First-principles data

Calculations on Hf2Mo (P-3m1) with BEEF-vdW yield a bulk modulus K of 140 GPa.

With HISS, we obtain for B2 CoAl (Pm-3m) (+3.6% shear strain between [110] and [001]) a near-Fermi-level density of states (DOS, window half-width ≈ 0.2 eV) of 0.178 states/eV per atom, a Fermi velocity averaged over the Fermi surface of 3.677 10⁵ m/s, a strain energy of 8.165 meV atom⁻¹ and a shear stress σs of 6.581 GPa.

Calculations on B4MnZr2 (Immm) with DFT-r2SCAN yield a ρ_calc of 5.906 g cm⁻³, a nearest-neighbor distance averaged over all atoms of 2.050 Å, a cell parameter a of 3.156 Å, a b-axis length of 3.468 Å, a c of 14.42 Å and a mean interatomic distance between zirconium and its 6 nearest neighbouring atoms of 2.478 Å.

With HISS+SOC, we obtain for GeLaRh (P-6m2) a near-Fermi-level density of states (DOS, window half-width ≈ 0.2 eV) of 0.663 states/eV per atom and a Fermi velocity averaged over the Fermi surface of 4.852 10⁵ m/s.

With DFT-PBEsol, we obtain for BePbS4Zn2 (I-42m) (keeping the BeHgZn2S4 lattice) (remark: without LO-TO splitting) a highest optical phonon frequency at Γ of 601 cm^-1.

With DFT-PBEsol, we obtain for B1 lead selenide (shear strain of +3% between the [110] and [001] directions) a strain energy of 1.353 meV atom⁻¹ and a shear stress σs of 0.469 GPa.

Measurements on RbIO3 (R3m) find a band gap of 4.0 eV (powder). Calculations on rubidium iodate (Pmn21) with GW (G0W0@r2SCAN) yield a computed Eg of 3.95 eV.

Calculations on Li3TaO4 (C2/m) (+2% biaxial strain in the (001) plane, other dimensions held) with DFT-PBEsol yield a strain energy of 5.686 meV atom⁻¹ and an average in-plane stress (σxx + σyy)/2 (tensile > 0) of 4.681 GPa.

Calculations on AuCoNi (I4mm) with PET-OMat-S (machine-learned potential) (remark: without LO-TO splitting) yield a highest optical phonon frequency at Γ of 246 cm^-1.

With DFT-r2SCAN, we obtain for CN3Nb2Ti2 (Imm2) a cell parameter a of 4.342 Å, a b-axis length of 4.354 Å, a c of 8.706 Å, a ρ_calc of 6.772 g cm⁻³ and a nearest-neighbor distance averaged over all atoms of 2.130 Å.

Calculations on FeGa2N3Zr6 (C2/m) with DFT-PBEsol yield a net spin moment of 0.15 μB/atom.

With MVS, we obtain for AlNbNiRu (I-4m2) (pressurized to 4 GPa) a computed Eg of 0.00 eV.